DFT-HSE06 run on K2V3O8 in P2_12_12 (remark: the magnetic order is undecided) finished: maximum on-site magnetic moment = 0.67 μB, saturation magnetisation μ_0M_s = 0.05 T, energy advantage of parallel spin alignment over the best alternative arrangement = 0.0 meV per magnetic atom [expt.: K2V3O8 (P4bm): ordered moment = 0.72 μB (single crystal, for V, 1.6 K, single-crystal neutron diffraction)]
r²SCAN, of the electrons alone, at long wavelengths run on SiO2 in Cc finished: birefringence Δn = 0.001 [expt.: size of the birefringence = 0.004 (tridymite (monoclinic), at 589 nm)]
DFT-r2SCAN run on MgCdInAsSe2 in P3m1 finished: cell volume per atom = 27.9 Å3/atom
DFT-r2SCAN run on ordered TlAgHg0.5Zn1.5As2Se6 in P1 finished: largest principal value of the r2SCAN BTE lattice thermal conductivity tensor at 300 K = 0.37 W/m·K
r²SCAN+rVV10 run on Ga2Te5 in Cmc2_1 finished: ρ = 5.70 g/cm^3, decomposition energy (negative if stable) = 8 meV per atom, atomisation energy per atom = 2.93 eV per atom [expt.: Ga2Te5 (tetragonal, I4/m): density = 5.85 g/cm³ (single crystal, directly measured density)]
DFT-r2SCAN run on YMnC2 in Cmcm finished: maximum on-site magnetic moment = 1.95 μB, saturation magnetisation μ_0M_s = 0.45 T, spin polarization ratio at the Fermi energy (absolute value) = 30 %, energy advantage of parallel spin alignment over the best alternative arrangement = 20 meV per magnetic atom
DFT-r2SCAN run on SrNd3Te4 in R-3m finished: spectral width of the transparent region above the lowest plasmon frequency = 0.00 eV, width of the photon-energy interval showing hyperbolic behaviour = 0.24 eV, chroma in the L*a*b* color space = 27, color coordinate L* = 36, CIELAB a* = 21, CIELAB b* = -17
r²SCAN, with independent particles run on Ta3WO in P4/mmm finished: film extinction coefficient at 365 nm = 2.95, film RI at 365 nm = 2.76
r²SCAN+rVV10 run on BaAu2SiSe4 in I222 finished: bulk modulus K = 35 GPa
r²SCAN+rVV10 run on MgRhBi in F-43m finished: formation energy from the elements = -0.33 eV per atom
Boltzmann equation in PET-MAD, on a structure that the potential relaxed and DFT didn't run on Ir2GeP4S in C2/m, temperature: 300 finished: mean lattice thermal conductivity κ_L at 300 K (BTE, machine learning potential) = 20.10 W/m·K, MLIP-BTE lattice thermal conductivity κ_L in the best-conducting direction at 300 K = 21.97 W/m·K, κ_L along the lowest-κ direction at 300 K (MLIP, BTE) = 18.55 W/m·K, max/min LTC anisotropy at 300 K (MLIP-BTE) = 1.18, MLIP-BTE average κ_lat at 300 K with no isotope scattering = 20.33 W/m·K, mean relative phonon linewidth at 300 K (BTE, machine-learning potential) = 0.63 %
Eliashberg theory (on r²SCAN's linear response, with PBEsol's spin-orbit correction) run on NbTe2 in C2/m, spin-orbit: if heavy finished: r2SCAN-based isotropic Migdal–Eliashberg critical temperature corrected for spin-orbit interaction where applicable = 2.3 K, superconducting transition temperature from anisotropic Eliashberg theory in r2SCAN, including any correction for spin-orbit coupling = 2.9 K, r2SCAN electron-phonon coupling constant λ including any spin-orbit correction = 0.64, logarithmic average phonon frequency ω_log in r2SCAN, including any spin-orbit correction = 11.1 meV, electronic heat capacity coefficient calculated with r2SCAN, after any correction for spin-orbit interaction = 6.12 mJ/(mol K²), intrinsic London penetration depth from r²SCAN, with any correction for spin-orbit coupling = 99 nm